First-principles data

rhombohedral BaAuNiGa (R3m, No. 160) by PBEsol (remark: without LO-TO splitting) => highest Γ-point phonon frequency 203 cm^-1
triclinic Bi$_{4}$O$_{7}$ (P$\bar{1}$, No. 2) by r²SCAN => unit cell dimension a 6.766 Å, unit-cell parameter b 7.005 Å, unit-cell parameter c 7.817 Å, volumetric mass density 9.158 g/cm3, average nearest-neighbour interatomic distance 2.131 Å [measured: a = 6.725, b = 6.995, c = 7.796 Å (295 K, synchrotron and neutron powder diffraction, on the paper's own axes)]
tetragonal AgCd$_{2}$AlTe$_{4}$ (I$\bar{4}$2m, No. 121), at 1.5 GPa by HSE06 => unit cell dimension a 6.407 Å, volumetric mass density 5.648 g/cm3, average nearest-neighbour interatomic distance 2.680 Å, ⟨d⟩ from the Cd site to its 4 NNs 2.805 Å
monoclinic La$_{2}$Fe$_{2}$Al$_{2}$C (C2/m, No. 12) by r²SCAN => average DOS within approximately ±0.4 eV of the Fermi level 0.703 states/eV per atom
monoclinic AgBiO$_{2}$ (C2/m, No. 12) by PBEsol => direction-averaged optical dielectric constant 6.461, mean long-wavelength refractive index 2.542
monoclinic Ta$_{2}$S$_{5}$ (C2/m, No. 12) by PBEsol => bulk modulus K 34 GPa
BaCaSnBi (Pmmm) by HSE06 => average DOS within approximately ±0.2 eV of the Fermi level 0.409 states/eV per atom, Fermi velocity averaged over the Fermi surface 8.888 10⁵ m/s
cubic Mn$_{3}$Pt (Pm$\bar{3}$m, No. 221), +3% biaxial strain in the (110) plane by PBEsol+SOC (remark: doubtful) => average DOS within approximately ±0.2 eV of the Fermi level 1.322 states/eV per atom, maximum spin magnetic moment on a single atom 0.760 Bohr magnetons, maximum absolute m$_{orb}$ over all atomic sites 0.037 Bohr magnetons [measured: Mn3Pt (Pm-3m): ordered moment = 3 μB (for Mn, give or take 0.3, at 77 K, by neutron diffraction, on a powder)]
orthorhombic ordered In$_{0.25}$Ga$_{0.75}$P (Pmm2, No. 25) by r²SCAN => volumetric mass density 4.318 g/cm3, average nearest-neighbour interatomic distance 2.384 Å, unit cell dimension a 3.927 Å, unit-cell parameter b 7.877 Å, unit-cell parameter c 5.568 Å, ⟨d⟩ from the P site to its 4 NNs 2.411 Å
cubic CaCu$_{5}$ (F$\bar{4}$3m, No. 216), on the lattice of LaCu5 by r²SCAN (remark: doubtful: two programs disagree under PBEsol) => product of resistivity and electron mean free path, averaged over directions 12.24 10⁻¹⁶ Ω m²
La2Co3Ge (R-3m), on the lattice of La2Rh3Ge by PET-OMat-S (machine-learned potential) (remark: without LO-TO splitting) => highest Γ-point phonon frequency 164 cm^-1
tetragonal Cs$_{2}$SrMgBi$_{2}$ (P$\bar{4}$m2, No. 115) by LDA => wavenumber of the lowest-lying optical phonon at the Brillouin zone centre (negative if imaginary) 41.12 cm^-1
tetragonal AuAlSnS$_{4}$ (I$\bar{4}$, No. 82) by SCAN+rVV10 => electron effective mass m* 0.22 m_e
orthorhombic WP$_{2}$ (Cmc2$_{1}$, No. 36), +4.5% shear strain between [010] and [100] by PBEsol => calculated band-gap energy 0.00 eV [measured: unstrained WP2 (Cmc21): band gap = 0 eV (a metal, no gap)]
monoclinic LaO$_{2}$ (C2/m, No. 12) by PBEsol (remark: without LO-TO splitting) => highest Γ-point phonon frequency 864 cm^-1
rhombohedral Sc$_{2}$LaAl$_{9}$ (R$\bar{3}$m, No. 166) by PBEsol => electron-phonon resistivity at 300 K 32.1 uOhm cm
TiSiC2 (P-4m2), -2% uniaxial strain along [001] by PBEsol => cell volume per atom 11.5 Å³ per atom
orthorhombic TiIrCu (Cmcm, No. 63), on the lattice of TiCoCu by PBEsol => average nearest-neighbour interatomic distance 2.466 Å, ⟨d⟩ from the Ir site to its 10 NNs 2.587 Å
orthorhombic TiSi$_{3}$C$_{4}$ (Amm2, No. 38) by HSE06 => calculated minimum vertical band gap 2.587 eV
tetragonal Ni$_{6}$GaAs (P4/mmm, No. 123) by PET-OMat-S (machine-learned potential) => bulk modulus K 181 GPa
orthorhombic NbPdGa (Fmm2, No. 42) by HSE06 => average DOS within approximately ±0.4 eV of the Fermi level 0.314 states/eV per atom
monoclinic Ba$_{4}$CuAuO$_{4}$Cl$_{2}$ (C2/m, No. 12) by HSE06 => formation enthalpy -2.20 eV/atom
rhombohedral ordered Cd$_{0.6}$Zn$_{0.4}$S$_{0.6}$Se$_{0.4}$ (R3m, No. 160) by r²SCAN (remark: without LO-TO splitting) => highest Γ-point phonon frequency 328 cm^-1
orthorhombic MgSiPBi (I2$_{1}$2$_{1}$2$_{1}$, No. 24) by HSE06 (remark: without LO-TO splitting) => highest Γ-point phonon frequency 434 cm^-1
Sc2InAlN4 (C2/m), -1.6% uniaxial strain along [100] by r²SCAN => cell volume per atom 10.9 Å³ per atom
MgCdZn5Se7 (R3m) by r²SCAN+D3(BJ) => cell volume per atom 23.6 Å³ per atom
MgCeSn (I4/mmm) by PBEsol+SOC => net magnetic moment μ 0.27 μB/atom
Ir5Al4Ge (P4/mmm), +1% uniaxial strain along [110] by PBEsol => wavenumber of the lowest-lying optical phonon at the Brillouin zone centre (negative if imaginary) 30.20 cm^-1
tetragonal PtCuGa$_{2}$ (I$\bar{4}$m2, No. 119) by HSE06 => Debye temperature from elastic constants 251.0 K
CaMgAgEu (F-43m) by HSE06 (remark: not the ground state) => cell volume per atom 30.6 Å³ per atom
Y3ZnAlIn (I4/mmm) by PET-OMat-S (machine-learned potential) => cell volume per atom 24.3 Å³ per atom
cinnabar-type CdTe (P3121), +1% uniaxial strain along [1-100] by HSE06 (remark: without LO-TO splitting) => highest Γ-point phonon frequency 160 cm^-1 [measured: unstrained CdTe (F-43m): highest zone-centre phonon = 141 cm⁻¹ (Raman scattering)]